[PBE] NaLiTa2O6 (sodium lithium tantalum oxide) [R32, No. 155] (remark: doubtful: it includes the strain energy of another functional's geometry): formation energy = -2.74 eV per atom
[B3LYP] In2GaAlN4 (indium gallium aluminum nitride) [Ama2, No. 40]: computed band gap = 2.39 eV
[r2SCAN] ordered HgS0.5Te0.5 [P6_3mc, No. 186]: volume = 30.8 Å³ per atom
[r2SCAN] Sr3Hf2SnO9 (strontium hafnium tin oxide) [P4/mmm, No. 123]: volume = 13.7 Å³ per atom
[PBEsol] wurtzite ZnTe: volume = 27.9 Å³ per atom; vs lab value: volume 27.59 Å³/atom (diffraction)
[PBEsol] ordered In0.5Al0.5P [P3m1, No. 156], -2% biaxial strain in the (11-20) plane (remark: without LO-TO splitting): highest zone-center phonon = 428 cm⁻¹
[WC] face-centered cubic Hf: density of states within about 0.2 eV of the Fermi level = 1.448 states/eV per atom, mean Fermi velocity = 4.687 10⁵ m/s, shear modulus (Hill average) = 46.97 GPa, Young's modulus (Hill average) = 123.3 GPa, elastic constant C11 = 146.5 GPa, elastic constant C12 = 91.32 GPa; vs lab value: Hf (P63/mmc): shear modulus 55.8 GPa (polycrystal, 293 K), Young's modulus 141 GPa (97.0 wt% Hf, 2.8 wt% Zr)
[PBEsol] Sc2YN3 (scandium yttrium nitride) [C2/m, No. 12]: mean distance from the Y site to its 6 nearest neighbours = 2.356 Å
[PET-OMat-S (machine-learned potential)] ordered AlSb0.6As0.4 [I-4m2, No. 119]: bulk modulus = 55 GPa
[PBE] 19H-SiC, -2.4% biaxial strain in the (0001) plane: electron effective mass = 0.40 electron masses; vs lab value: unstrained SiC (phase not stated): electron mass 0.6 m_e (mean value)
[rVV10] Bi2InSbTe6 [R3m]: formation energy = -0.20 eV per atom
[MACE-MPA-0 (machine-learned potential)] CaZnO2 (calcium zinc oxide) [R3m, No. 160]: formation energy = -2.17 eV per atom
[PBEsol] AlBNP [P3m1, No. 156], -1% biaxial strain in the (0001) plane: volume = 11.2 Å³ per atom
[PBEsol] InGaAlN3 [Cmc21], +0.5% biaxial strain in the (010) plane: electron effective mass = 0.17 electron masses
[PBEsol] Ca3SrNb2O9 (calcium strontium niobium oxide) [P-3m1, No. 164] (remark: doubtful): hole mass (harmonic mean over directions) = 1.820 m_e
[PET-OMat-S (machine-learned potential)] Nb4VSe8 (niobium vanadium selenide) [P6_3/mmc, No. 194], at 2 GPa: volume = 20.3 Å³ per atom
[MACE-MPA-0 (machine-learned potential)] Li4Mg2PbSn intermetallic [R-3m, No. 166], +1.5% uniaxial strain along [0001]: volume = 19.5 Å³ per atom
[PBEsol] InGaAl2Se6 (indium gallium aluminum selenide) [R3, No. 146], +2% uniaxial strain along [11-20]: energy relative to the unstrained cell = 2.258 meV/atom, uniaxial stress, positive in tension = 1.733 GPa
[SevenNet-0 (machine-learned potential)] Zr3Co3GeSi2 [P-62m]: lowest optical phonon at the zone centre (negative if imaginary) = 98.54 cm⁻¹
[PBEsol] Rh3Cu intermetallic [Pmmm, No. 47]: density of states within about 0.2 eV of the Fermi level = 1.281 states/eV per atom, mean Fermi velocity = 2.842 10⁵ m/s, shear modulus (Hill average) = 122.4 GPa, Young's modulus (Hill average) = 318.5 GPa, Poisson's ratio (Hill average) = 0.301, longitudinal speed of sound in a polycrystal = 6.043 km/s
[PBEsol] La3RuAl2O9 (lanthanum ruthenium aluminum oxide) [Cmmm, No. 65]: density of states within about 0.4 eV of the Fermi level = 0.173 states/eV per atom, spin polarisation near the Fermi level = -4.80 %
[r2SCAN] HfZr2TiSi4 (hafnium zirconium titanium silicide) [Pm, No. 6]: lattice constant a = 6.861 Å, lattice constant b = 3.747 Å, lattice constant c = 10.44 Å, density = 6.449 g/cm³, mean distance to the nearest neighbour = 2.557 Å, β of the conventional cell = 90.09 °
[PBEsol] InGaSb2 [P3m1]: bulk modulus = 46 GPa
[PBE] RhCo intermetallic [R-3m, No. 166] (remark: doubtful: it includes the strain energy of another functional's geometry): energy relative to the Pm structure = 6.34 meV/atom